Simulation summary

Ge1 Ru2 Si1 Y1 (I4mm, tetragonal), (001) biaxial strain, ε = +1% / HSE06 / volume: 17 Å³/atom
Cd1 Se1 Te4 Zn4 (R3m, rhombohedral), (10-10) biaxial strain, ε = +2.4% / HSE06 (remark: without LO-TO splitting) / maximum zone-center phonon frequency (no LO-TO splitting): 209 cm-1
C3 N6 Y2 (C2/m, monoclinic), biaxially strained by -4.5% in the (001) plane, cell otherwise fixed / PBEsol / E(ε) − E(0): 35.35 meV per atom / average in-plane stress (tensile positive): -11.12 GPa
niobium silicide (NbSi) (Pm-3m, cubic) / HSE06 (remark: doubtful: it includes the strain energy of another functional's geometry) / enthalpy of formation: -0.2 eV atom⁻¹
Pb2 S3 Se3 Ti1 (P3m1, trigonal) / rVV10 / volume: 25 Å³/atom
Sc2BiSbSe4Te2 (Cm) / PBEsol0 / calculated Eg^dir: 1.879 eV
cesium potassium iodide (CsK2I3) (P-3m1, trigonal) / HSE06 / calculated Eg^dir: 4.802 eV
lithium sulfide (LiS8) (P-1, triclinic), pressure: 1.5 GPa / r2SCAN+D3(BJ) / calculated Eg: 0.0 eV
orthorhombic NiGe / r2SCAN / D(E) averaged from about 0.2 eV below to about 0.2 eV above EF: 0.302 states/eV per atom
monoclinic Ga2S3 (Cc), -1% uniaxial strain along [010] / PBEsol (remark: without LO-TO splitting) / maximum zone-center phonon frequency (no LO-TO splitting): 394 cm-1; vs lab value: unstrained Ga2S3 (Cc): highest zone-centre phonon = 411 cm⁻¹ (powder, infrared spectroscopy)
scandium manganese silicide (ScMn2Si2) (I4/mmm, tetragonal), in the unit cell of DyMn2Si2 / PBEsol / mean NN distance: 2.471 angstrom / ⟨dNN⟩ (Sc site, 16-fold coordination): 3.079 angstrom
W3Nb intermetallic (Pmm2, orthorhombic) / r2SCAN / calculated Eg: 0.0 eV
CsRbHCl (R3m), -0.8% biaxial strain in the (0001) plane / HSE06 (remark: without LO-TO splitting) / maximum zone-center phonon frequency (no LO-TO splitting): 551 cm-1
Ti6Mn4CoPd (I4/mmm) / r2SCAN / volume: 13 Å³/atom
lanthanum chromium silicide (LaCrSi2) (Cmcm, orthorhombic) / HSE06 (remark: not the ground state) / D(E) averaged from about 0.2 eV below to about 0.2 eV above EF: 0.301 states/eV per atom / spin polarisation of the electronic states near the Fermi level: -17.18 % / maximum spin magnetic moment on a single atom: 3.323 μB
lanthanum platinum bismuth oxide (LaPtBiO6) (P312, trigonal) / HSE06 / calculated Eg^dir: 3.422 eV / hole eff. mass (directional harmonic avg.): 1.993 mₑ
V3Mn6ZnCd2 intermetallic (Cmmm, orthorhombic) / PBEsol (remark: doubtful) / volume: 13 Å³/atom
As4 Ge1 Si1 Zn2 (I-4, tetragonal) / SCAN (remark: doubtful: it includes the strain energy of another functional's geometry) / enthalpy of formation: -0.2 eV atom⁻¹
SrCa3Pb6Ga2 intermetallic (R3m, rhombohedral), in the unit cell of SrCa3Mg6Ga2 / PBEsol / lowest Γ-point phonon frequency excluding acoustic modes (imaginary reported as negative): -38.11 cm-1
beryllium cadmium telluride (BeCd3Te4) (I-42m, tetragonal) / DD-r2SCANH / calculated Eg: 2.3 eV
Ti3Ir2NiAl3 intermetallic (P-62m, hexagonal) / BEEF-vdW / bulk elastic modulus: 168 GPa
velikite (Cu2HgSnS4), (001) biaxial strain, ε = +1.5% / BEEF-vdW / E(ε) − E(0): 1.727 meV per atom / average in-plane stress (tensile positive): 0.861 GPa
BIBO (BiB3O6) / HSE06 / calculated Eg^dir: 5.861 eV
lanthanum silver telluride (LaAgTe) (P4/nmm, tetragonal), under uniaxial strain of +0.75% in the [100] direction / PET-MAD-S 1.6 (machine-learned potential) / lowest Γ-point phonon frequency excluding acoustic modes (imaginary reported as negative): 32.50 cm-1